Calculated properties

We ran r2SCAN+rVV10 on Na6Hf2O7 [#15] and found that its theoretical band gap is 3.62 eV. When PrAsO4 (praseodymium arsenate) [#88] is calculated with HSE06 (remark: 4f levels left out), the theoretical band gap is 6.30 eV. In the lab, La (phase not stated) shows a band gap of 0 eV (a metal, no gap). When hcp lanthanum (no spin) is calculated with r2SCAN, the theoretical band gap is 0.00 eV. When Cd4ZnS5 [#82] is calculated with HSE06, the theoretical band gap is 2.32 eV. We ran DD-RSH-CAM with spin-orbit coupling on PbC2O4 (lead oxalate) [#2] and found that its theoretical band gap is 5.68 eV. We ran r2SCAN on Na4P2S6 (sodium hexathiohypodiphosphate) [#12] and found that its theoretical band gap is 3.21 eV. We ran r2SCAN on VNi15Sn4 [#123] and found that its theoretical band gap is 0.00 eV. When YAg16Ga8Al7Te32 [#82] is calculated with r2SCAN+rVV10, the theoretical band gap is 1.19 eV. We ran r2SCAN+U+rVV10 on CoMoTeO6 [#18] and found that its theoretical band gap is 2.72 eV. We ran HSEsol on AgCu7In8Te16 [#82] and found that its theoretical band gap is 1.04 eV. We ran HSE06 on KOCN (potassium cyanate) [#46] and found that its theoretical band gap is 6.36 eV. Experimentally, NaInS2 (R-3m) has a band gap of 2.3 eV. We ran r2SCAN+rVV10 on NaInS2 [R-3m] and found that its theoretical band gap is 2.29 eV. When BaMg5Ga2 [#71] is calculated with r2SCAN, the theoretical band gap is 0.00 eV. When Zr3C2H [#164] is calculated with r2SCAN, the theoretical band gap is 0.00 eV. In the lab, YInO3 (P63cm) shows a band gap of 3.8 eV (powder, diffuse reflectance edge). When h-yttrium indium oxide is calculated with an optimally tuned hybrid with spin-orbit coupling, the theoretical band gap is 4.34 eV. We ran HSE06+D3 on GeSb2Te4 (GST124) [#166] and found that its theoretical band gap is 0.18 eV.